At the PBEsol level, a sheet of HfZrSnSe6 (remark: doubtful: the gap is so narrow that the bands may be crossed or inverted) shows a computed band gap of 0.1 eV. According to PBE, ZrNb3O8 [I-42m, tetragonal] ((110) in-plane biaxial strain of +1.5%) has a computed band gap of 0.0 eV. At the PBEsol level, Co3Ir3MoTa [Amm2, orthorhombic] ((010) in-plane biaxial strain of +0.75%) shows a computed band gap of 0.0 eV. At the PBEsol level, AlY2LaO6 [Pmn21, orthorhombic] (with the lattice vectors of LaLu2AlO6) shows a computed band gap of 3.9 eV. According to LDA, tetragonal tungsten monoboride ((001) in-plane biaxial strain of -2%) has a computed band gap of 0.0 eV. When unstrained WB (I41/amd) is measured, the band gap is 0 eV (a metal, no gap). At the PBE0@PBE level, ZnNa2Se2 [Ibam, orthorhombic] shows a computed band gap of 3.5 eV. Measurements on it find a band gap of 2.9 eV (powder, diffuse reflectance). According to PBE+D4, double perovskite AlSr2SbO6 (under 10 GPa pressure) has a computed band gap of 2.7 eV. According to PBE, Y2GaPb2As [Amm2] (on the lattice of Y2GaSn2As) has a computed band gap of 0.0 eV.